ordered GaP0.25As0.75 (Pmm2, #25), As(P)^{0}, 32-atom supercell by GGA-PBEsol -> computed maximum bandgap in the neighbourhood of the Fermi energy 0.719 eV, computed E_LUMO − E_HOMO 0.719 eV [lab value: GaP0.25As0.75 (alloy, F-43m): band gap = 1.72 eV (film, photoluminescence)]
Al1 As1 Ga1 Sb1 (R3m, #160), ε_biaxial = +0.8%, strain plane (0001) in the ordered-cell basis by GGA-PBE -> computed maximum bandgap in the neighbourhood of the Fermi energy 0.245 eV, computed E_LUMO − E_HOMO 0.245 eV